DFT results

DFT (LDA) run on FeI2 [P-3m1] finished: density of states within about 0.2 eV of the Fermi level = 1.262 states/eV per atom, mean Fermi velocity = 0.876 10⁵ m/s, spin polarisation near the Fermi level = -97.76 %, largest spin moment on one atom = 3.248 μB [experiment: ordered moment = 3.7 μB (for Fe)]
rev-vdW-DF2 run on orthorhombic Zr₂TiNbN₄ [Pmmm, #47] finished: density of states within about 0.2 eV of the Fermi level = 0.397 states/eV per atom
DFT-r2SCAN run on rhombohedral NbRu [R-3m, #166] finished: density of states within about 0.2 eV of the Fermi level = 1.233 states/eV per atom, mean Fermi velocity = 4.207 10⁵ m/s, energy relative to the CsCl type structure = 257.1 meV/atom
DFT-PBEsol run on MnP [P63/mmc] (remark: not the ground state) finished: density of states within about 0.2 eV of the Fermi level = 0.776 states/eV per atom, mean Fermi velocity = 3.148 10⁵ m/s, spin polarisation near the Fermi level = 10.99 %, largest spin moment on one atom = 1.193 μB [experiment: MnP (Pnma): ordered moment = 1.29 μB (for Mn)]
rVV10 run on PdPtGeSi [Pm], +0.5% biaxial strain in the (001) plane finished: density of states within about 0.2 eV of the Fermi level = 0.252 states/eV per atom
DFT-PBEsol run on cubic MnFe₂Si [Fm-3m, #225], uniaxial strain ∥ [111]: -1.2% finished: density of states within about 0.2 eV of the Fermi level = 0.991 states/eV per atom, mean Fermi velocity = 1.329 10⁵ m/s, spin polarisation near the Fermi level = 98.05 %, largest spin moment on one atom = 2.379 μB, energy relative to the unstrained cell = 2.225 meV/atom, uniaxial stress, positive in tension = -5.721 GPa
rSCAN run on hcp copper finished: density of states within about 0.2 eV of the Fermi level = 0.316 states/eV per atom, mean Fermi velocity = 10.08 10⁵ m/s
r2SCAN+SOC run on InBiS2 [P-6m2], at 1.5 GPa (remark: doubtful) finished: density of states within about 0.2 eV of the Fermi level = 0.191 states/eV per atom
DFT-PBE run on Ta [Im-3m] finished: density of states within about 0.2 eV of the Fermi level = 1.341 states/eV per atom, mean Fermi velocity = 5.924 10⁵ m/s, shear modulus (Hill average) = 66.32 GPa, Young's modulus (Hill average) = 179.5 GPa, elastic constant C11 = 275.0 GPa, elastic constant C12 = 168.4 GPa [experiment: shear modulus = 69 GPa (0 K), Young's modulus = 186 GPa (wire), C11 = 263.9 GPa (bcc, single crystal), C12 = 154.5 GPa (bcc, 298 K)]
DFT-PBE run on tetragonal Ca₂FeTaO₆ [P4/mmm, #123] finished: density of states within about 0.2 eV of the Fermi level = 0.279 states/eV per atom, spin polarisation near the Fermi level = -51.52 %
DFT-PBE run on orthorhombic Ag₅AuSn₂ [Pmm2, #25] finished: density of states within about 0.2 eV of the Fermi level = 0.301 states/eV per atom
rev-vdW-DF2 run on orthorhombic Co₂Pt₃Al₅ [Cmmm, #65] finished: density of states within about 0.2 eV of the Fermi level = 0.523 states/eV per atom, spin polarisation near the Fermi level = -13.29 %, largest spin moment on one atom = 0.580 μB
DFT-PBE run on monoclinic CoNiSi₂ [P2₁, #4], uniaxial strain ∥ [001]: -1% finished: density of states within about 0.2 eV of the Fermi level = 0.419 states/eV per atom, energy relative to the unstrained cell = 0.783 meV/atom, uniaxial stress, positive in tension = -2.159 GPa
DFT (LDA) run on hexagonal Na₂GaBC₂ [P-6m2, #187] finished: density of states within about 0.2 eV of the Fermi level = 0.140 states/eV per atom
DFT (LDA) run on Hf2SSe2Te, sheet, on the lattice of Pt2SSe2Te finished: density of states within about 0.2 eV of the Fermi level = 0.137 states/eV per atom
DFT-PBEsol run on half-Heusler IrMnSb, under biaxial strain of +2.25% in the (111) plane, other dimensions fixed finished: density of states within about 0.2 eV of the Fermi level = 0.527 states/eV per atom, mean Fermi velocity = 3.993 10⁵ m/s, spin polarisation near the Fermi level = 40.00 %, largest spin moment on one atom = 3.326 μB, energy relative to the unstrained cell = 18.93 meV/atom, mean in-plane stress, positive in tension = 6.893 GPa